Simulation summary

DFT (LDA) predicts that caesium lead chloride (CsPbCl3) (Pnma) has an atomic volume of 30 Å³/atom. Experimentally, CsPbCl3 (Pm-3m) has a volume of 35.22 Å³/atom (diffraction).
GW (G0W0 from PBE) predicts that AlBN2 (P3m1) (-2% uniaxial strain along [11-20]) has a calculated energy band gap of 5.4 eV.